Task: estimate the HSE06 hybrid DFT result for Nb4ZnSi (P4/mcc).
Answer: theoretical energy band gap 0.00 eV

Task: estimate the HSE06 hybrid DFT result for Cr2Hf2C3(001) (C2/m) (film 4.8 angstroms in thickness).
Answer: theoretical energy band gap 0.00 eV

Q: What does DFT (PBEsol) give for ordered CaAgAl2.5Ga0.5 (Amm2)?
A: The theoretical energy band gap is 0.00 eV.

Q: What does r2SCAN meta-GGA give for Ba5Ga2Bi5 (C2/m)?
A: The theoretical energy band gap is 0.00 eV.

Task: estimate the HSE06 hybrid DFT result for Sc4ZrN4(100) (I4/m) (film 10.7 angstroms in thickness).
Answer: theoretical energy band gap 0.00 eV

Task: estimate the DFT (PBEsol) result for VMn2As(110) (Fm-3m) (film 12.0 angstroms in thickness) (remark: doubtful).
Answer: theoretical energy band gap 0.00 eV

Q: What does HSE06 hybrid DFT give for Sr2In3Bi2(110) (C2/m) (film 14.2 angstroms in thickness)?
A: The theoretical energy band gap is 0.00 eV.

Q: What does HSE06 hybrid DFT give for Hf2Ti3Ge4 (P21/c)?
A: The theoretical energy band gap is 0.00 eV.

Q: What does HISS give for ZnV2O6(110) (Amm2) (film 7.4 angstroms in thickness)?
A: The theoretical energy band gap is 4.39 eV.
In the lab, bulk ZnV2O6 (C2/m) shows a band gap of 2.09 eV (powder, diffuse reflectance).

Task: estimate the r2SCAN meta-GGA result for the (110) surface of TaPd (P4/mmm) (3.9 Å film).
Answer: theoretical energy band gap 0.00 eV

Q: What does r²SCAN+D3(BJ) give for BiSbS3 (C2/m)?
A: The theoretical energy band gap is 1.03 eV.

Task: estimate the HSE06 hybrid DFT result for the (010) surface of GdNbO4 (P2/c) (10.9 Å film).
Answer: theoretical energy band gap 4.71 eV
Experimentally, bulk GdNbO4 (monoclinic fergusonite, C2/c) has a band gap of 4.93 eV (powder, UV-vis diffuse reflectance).

Q: What does HISS give for ordered Sn0.5Ge0.5O2(001) (Pmmm) (film 9.8 angstroms in thickness)?
A: The theoretical energy band gap is 3.56 eV.

Task: estimate the HISS+SOC result for the (100) surface of Sr2GeAsSb (P-1) (13.5 Å film).
Answer: theoretical energy band gap 0.97 eV

Task: estimate the DFT-LDA result for In4SiCS2 (I-42m).
Answer: theoretical energy band gap 0.57 eV

Task: estimate the DFT-LDA result for CaTiF6(100) (C2/m) (film 12.3 angstroms in thickness).
Answer: theoretical energy band gap 4.63 eV

Q: What does DFT (PBEsol) give for Ag2Te2Se(100) (C2/m) (film 10.4 angstroms in thickness)?
A: The theoretical energy band gap is 0.00 eV.

Task: estimate the HSE03 result for CoNi2Sn4(110) (C2/m) (film 3.8 angstroms in thickness).
Answer: theoretical energy band gap 0.00 eV

Task: estimate the r²SCAN+SOC result for the (100) surface of Ta6Nb (C2/m) (15.4 Å film).
Answer: theoretical energy band gap 0.00 eV

Q: What does r2SCAN meta-GGA give for CoNiIn12 (I4/mmm)?
A: The theoretical energy band gap is 0.00 eV.

Q: What does HSE06 hybrid DFT give for the (100) surface of SrZn2GeSi (I4mm) (4.3 Å film)?
A: The theoretical energy band gap is 0.00 eV.

Task: estimate the BEEF-vdW result for a sheet of BiIn2Sb3Te9 (Cm) (2 layers).
Answer: theoretical energy band gap 0.19 eV

Q: What does PBE0-1/3 give for HfSeHI (R3m)?
A: The theoretical energy band gap is 3.65 eV.

Q: What does vdW-DF2 give for anticotunnite Mg2Si(010) (film 4.2 angstroms in thickness)?
A: The theoretical energy band gap is 0.00 eV.
In the lab, bulk Mg2Si (cubic, Fm-3m) shows a band gap of 0.77 eV.